Calculated properties

r²SCAN gives scandium indium oxide (Sc₃InO₆) (Pc, No. 7) a formation energy of -3.32 eV/atom.

PBEsol predicts that hafnium titanium nitride (Hf₂TiN₃) (I4/mmm, No. 139) (remark: doubtful: it includes the strain energy of another functional's geometry) has a formation energy of -2.06 eV/atom.

MACE-MPA-0 (machine-learned potential) gives potassium titanium zirconium oxide (KTiZr₂O₆) (Amm2, No. 38) (remark: doubtful: it relaxed to a cell whose proportions differ from the given one's by over 8%) a formation energy of -2.96 eV/atom.

WC predicts that Hf2ZrTiN4 (P2/m) has a formation energy of -1.91 eV/atom.

revPBE predicts that cubic cadmium selenide (F4̄3m, No. 216) (remark: doubtful: it includes the strain energy of another functional's geometry) has a formation energy of -0.63 eV/atom. In the lab, CdSe (P63mc) shows a formation enthalpy of -144 kJ/mol (at 298 K, from vapour pressures and emf measurements).

PET-OMat-S+D3(BJ) (machine-learned potential) predicts that KZnBi (P4/nmm) has a formation energy of -0.23 eV/atom.

PBEsol predicts that HgS₃Se₃Zn₅ (P3m1, No. 156) has a formation energy of -0.63 eV/atom.

PET-OMAD-S (machine-learned potential) gives rock-salt scandium monocarbide a formation energy of -0.22 eV/atom.

LAK gives the Sr-Al compound Sr₅Al₉ (R3̄m, No. 166) (remark: doubtful: it includes the strain energy of another functional's geometry) a formation energy of -0.28 eV/atom.

PBE gives the Co-Cu compound CoCu (P3̄m1, No. 164) a formation energy of 0.05 eV/atom.

PBEsol+D3(BJ) predicts that a nanosheet of AsGe₅P₅Si (Cm, No. 8) (1 ML) (remark: doubtful: it includes the strain energy of another functional's geometry) has a formation energy of 0.13 eV/atom.

LDA gives cesium indium telluride (CsInTe₃) (P2₁/c, No. 14) (remark: doubtful: it includes the strain energy of another functional's geometry) a formation energy of -0.56 eV/atom.

PBE gives CNNb₂ (C2/m, No. 12) a formation energy of -0.84 eV/atom.

r²SCAN predicts that S₅Se₃Sn₃Zr (P1, No. 1) (remark: doubtful: it includes the strain energy of another functional's geometry) has a formation energy of -0.72 eV/atom.

PET-MAD-S 1.6 (machine-learned potential) predicts that Pb₆SSe₂Te₃ (Cm, No. 8) has a formation energy of -0.59 eV/atom.

PET-OMat-S (machine-learned potential) gives N₂Nb₃P₄Ta₃ (P1, No. 1) a formation energy of -0.74 eV/atom.